DFT results

* AlGa2P3 (space group P3m1, trigonal): HSEsol calculated E_gap 2.25 eV
* BaTiO3 (space group Amm2), -0.75% uniaxial strain along [001]: DFT-r2SCAN calculated E_gap 2.63 eV [measured: unstrained BaTiO3 (perovskite, P4mm): band gap = 3.3 eV (approximate)]
* Th2CeO6 (space group Immm), +1.6% uniaxial strain along [001], other dimensions held: r2SCANh calculated E_gap 2.95 eV
* GeTiO3 (space group P4mm): GW (G0W0@PBEsol) calculated E_gap 2.81 eV
* cubic perovskite NaSbO3: DFT-PBEsol calculated E_gap 0.00 eV [measured: NaSbO3 (ilmenite, R-3): band gap = 3.6 eV]
* ZnMgO2 (space group Pmc2_1, orthorhombic): DFT-HSE06 calculated E_gap 3.87 eV [measured: ZnMgO2 (alloy, P63mc): band gap = 4.5 eV (film)]
* WAs (space group I4_1md, tetragonal): DFT (LDA) calculated E_gap 0.00 eV
* cubic perovskite AlLaO3, -1% (001) biaxial strain: DFT-HSE06 calculated E_gap 4.64 eV [measured: unstrained AlLaO3 (rhombohedral perovskite, R-3c): band gap = 5.5 eV (single crystal, 300 K, VUV optical absorption)]
* HfZrC2 (space group R-3m): DFT-r2SCAN calculated E_gap 0.00 eV
* In3NPAs (space group P3m1, trigonal): r2SCAN+D3(BJ) calculated E_gap 0.00 eV
* SnSi2O6 (space group C222, orthorhombic): PBE0@PBE calculated E_gap 5.76 eV
* TiSnBa2O6 (space group P4/mmm, tetragonal), (001)-plane biaxial strain: -3%, cell clamped out of plane: DFT-HSE06 calculated E_gap 3.34 eV
* TiSi3O8 (space group P-4m2), +2% uniaxial strain along [001]: B3LYP calculated E_gap 6.17 eV
* Zn2STe (space group P3m1, trigonal): GLLB-SC calculated E_gap 0.84 eV [measured: ZnS0.5Te0.5 (alloy): band gap = 2.36 eV]
* VSe (space group Cmcm, orthorhombic), +1% (001) biaxial strain: DFT-PBEsol calculated E_gap 0.25 eV
* stishovite (SiO2) (space group P4_2/mnm, tetragonal), at p = 6 GPa: GLLB-SC calculated E_gap 8.60 eV [measured: SiO2 (P42/mnm) at ambient pressure: optical gap = 8.75 eV (single crystal, 290 K, optical absorption threshold)]
* SnGeTe2 (space group Cm, monoclinic): DFT-HSE06 calculated E_gap 0.50 eV
* Al2Ag2Se3Te (space group C2, monoclinic): DFT-HSE06 calculated E_gap 2.03 eV
* Zr2BiLiO6 (space group P4/mmm, tetragonal): mBJ calculated E_gap 3.02 eV
* KFe2As2 (space group I4/mmm), -1.5% uniaxial strain along [110]: DFT-PBE calculated E_gap 0.00 eV [measured: unstrained KFe2As2 (I4/mmm): band gap = 0 eV (a metal, no gap)]
* BaK2Si4 (space group Ima2, orthorhombic): DFT-PBE calculated E_gap 1.17 eV
* rock-salt SnSb (space group Fm-3m), +2% uniaxial strain along [111], other dimensions held: DFT (LDA) calculated E_gap 0.00 eV [measured: unstrained SnSb (phase not stated): band gap = 0 eV (a metal, no gap)]
* Hf4TiSi5 (space group Immm): DFT-PBEsol calculated E_gap 0.00 eV
* W5Si3 (space group I4/mcm, tetragonal), +2% [001] uniaxial strain: DFT-PBEsol calculated E_gap 0.00 eV [measured: unstrained W5Si3 (I4/mcm): band gap = 0 eV (a metal, no gap)]
* GeYSb3Te7 (space group P3m1): TPSS calculated E_gap 0.45 eV
* GaScO3 (space group Pm-3m, cubic): DFT-HSE06 calculated E_gap 0.00 eV
* ZnCd3S4 (space group P-43m), P-43m order: HSE06@PBE calculated E_gap 2.12 eV
* Ga2PAs (space group Pmn2_1, orthorhombic), (001)-plane biaxial strain: +2%, cell clamped out of plane: GW (G0W0@PBE) calculated E_gap 1.49 eV [measured: unstrained Ga2PAs (alloy, F-43m): band gap = 2.0 eV (300 K)]
* AlInSc2N4 (space group P2/m, monoclinic): DFT-HSE06 calculated E_gap 2.60 eV
* Hf3S2Se3Te (space group P3m1, trigonal), +2.4% (0001) biaxial strain: TPSS calculated E_gap 0.00 eV
* Ge5Si (space group Imm2, orthorhombic), +1% (001) biaxial strain: GFN1-xTB (tight binding) calculated E_gap 0.22 eV
* WMoTe4 (space group P-6m2, hexagonal): DFT-PBE calculated E_gap 0.74 eV